PET-MAD-S 1.6 (machine-learned potential) gives Cu3Ag5 (space group P4/mmm, tetragonal) (remark: without LO-TO splitting) a highest zone-center phonon of 217 cm-1.

PBEsol gives wurtzite indium antimonide (remark: without LO-TO splitting) a highest zone-center phonon of 175 cm-1. Experimentally, InSb (zinc blende, F-43m) has a highest zone-centre phonon of 180 cm⁻¹ (Raman spectroscopy).

MACE-MPA-0 (machine-learned potential) gives Cu4NiCo2 (space group P1, triclinic) (remark: without LO-TO splitting) a highest zone-center phonon of 231 cm-1.

PBEsol gives CdCsAs3O6 (space group R3, rhombohedral) (remark: without LO-TO splitting) a highest zone-center phonon of 811 cm-1.

PBEsol gives InAu2Ti (space group P4/mmm, tetragonal) (remark: without LO-TO splitting) a highest zone-center phonon of 224 cm-1.

PBEsol predicts that Ti2HfB4 (space group Immm, orthorhombic) (remark: without LO-TO splitting) has a highest zone-center phonon of 799 cm-1.

MACE-MPA-0 (machine-learned potential) gives Ba4Rh2Au2CN (space group I4/mmm) (remark: without LO-TO splitting) a highest zone-center phonon of 648 cm-1.

MACE-MPA-0 (machine-learned potential) gives Ir4Co3 (space group I4/mmm, tetragonal) (remark: without LO-TO splitting) a highest zone-center phonon of 227 cm-1.